Computed values

Compound & Symmetry & Case & Theory & Remark & Mean atomic volume [Å³/atom] & experiment \\
\hline
BaMgIn3 & I-4m2 & at 2 GPa & PET-OMAD-S (machine-learned potential) & - & 27 & - \\
Ca6In2O & Fm-3m & - & PBEsol & - & 27 & - \\
Sr2Ti2Bi2OF2 & I4/mmm & - & r2SCAN & - & 20 & - \\
zirconium platinum phosphide Zr3Pt4P4 & I-42m & - & HISS & - & 19 & - \\
Y4AuHg & P4/mmm & - & r2SCAN & - & 28 & - \\
tantalum zirconium selenide TaZrSe2 & P63/mmc & - & HISS & - & 22 & - \\
C4H6S2 & P21/c & - & PET-OMAD-S+D3(BJ) (machine-learned potential) & - & 11 & - \\
lead iron tantalate (Pb2FeTaO6) & Pmm2 & -1% uniaxial strain along [001] & MACE-MPA-0 (machine-learned potential) & not the ground state & 14 & - \\
yttrium vanadium selenide YVSe4 & I41/a & - & r2SCAN & - & 25 & - \\
intermetallic Fe7Pd9 & I4/mmm & +1% biaxial strain in the (110) plane & PBEsol & not the ground state & 14 & - \\
MgTiRh4Zn2 & P4/mmm & P4/mmm order with 67% unlike pairs & PET-OMat-S (machine-learned potential) & - & 14 & - \\
platinum nickel germanide PtNi3Ge4 & Pm & +3% uniaxial strain along [010] & PBEsol & - & 14 & - \\
VCuAl & P4/nmm & - & r2SCAN & - & 13 & - \\
C6H10N2O4 & Ibam & at 2 GPa & HSE06+D3 & - & 7 & C6H10N2O4 (Ibam) at ambient pressure: volume 8.17 Å³/atom (293 K, diffraction) \\
4H-Ag & P63/mmc & -1% uniaxial strain along [0001] & mBEEF & - & 17 & unstrained Ag (P63/mmc): volume 18.04 Å³/atom (diffraction) \\
wolframite-type MnMoO4 & P2/c & -0.75% biaxial strain in the (001) plane & PBEsol & - & 11 & unstrained MnMoO4 (C2/m): volume 14.23 Å³/atom (diffraction) \\